{"formula": "BP", "sg": "P63/mmc", "measured": "BP (F-43m): shear modulus = 157 GPa (polycrystal, derived from nanoindentation modulus and X-ray bulk modulus), Young's modulus = 324 GPa", "xc": "rev-vdW-DF2", "remark": "doubtful", "G_Hill [GPa]": 48.32, "Hill-averaged Young's modulus [GPa]": 118.6, "second-order elastic constant C11 [GPa]": 405.0, "second-order elastic constant C12 [GPa]": 113.2, "second-order elastic constant C13 [GPa]": -0.69, "second-order elastic constant C33 [GPa]": 29.88}
{"formula": "Ga2 In1 P3", "sg": "I-4m2", "xc": "GFN1-xTB (tight binding)", "G_Hill [GPa]": 34.92, "Hill-averaged Young's modulus [GPa]": 90.21, "second-order elastic constant C11 [GPa]": 123.8, "second-order elastic constant C12 [GPa]": 35.37, "second-order elastic constant C13 [GPa]": 56.23, "second-order elastic constant C33 [GPa]": 106.0}